Calculated properties

Task: estimate the r²SCAN+U result for InCo4BaO7 (F-43m).
Answer: formation energy -1.6 eV/atom

Q: What does r²SCAN give for SnHf2Ba3O9 (P6_3/mmc)?
A: The net magnetic moment μ is 0.0 Bohr magnetons per atom.

Q: What does r²SCAN give for AlSiP (P3m1)?
A: The average volume per atom is 21 Å^3/atom.

Q: What does PBE give for MoB (P-6m2)?
A: The bulk modulus B0 is 260 GPa.
Experiment gives MoB (I41/amd) a bulk modulus of 311 GPa (powder, angle-dispersive X-ray diffraction in a diamond anvil cell).

Q: What does PBE give for antiperovskite PdCo3N?
A: The mass density is 9.00 g/cm³, the formation energy ΔEcp relative to the most competing phases is 10 meV per atom, the cohesive energy is 4.80 eV/atom and the density of states at the Fermi level is 1.07 per eV per atom.

Q: What does r²SCAN give for LuYSeF4 (R3m)?
A: The average volume per atom is 14 Å^3/atom.

Task: estimate the r²SCAN+rVV10 result for ClF (Cm).
Answer: formation energy -0.3 eV/atom

Q: What does r²SCAN+U give for Cr3Fe3O8 (C2/m)?
A: The net magnetic moment μ is 0.0 Bohr magnetons per atom.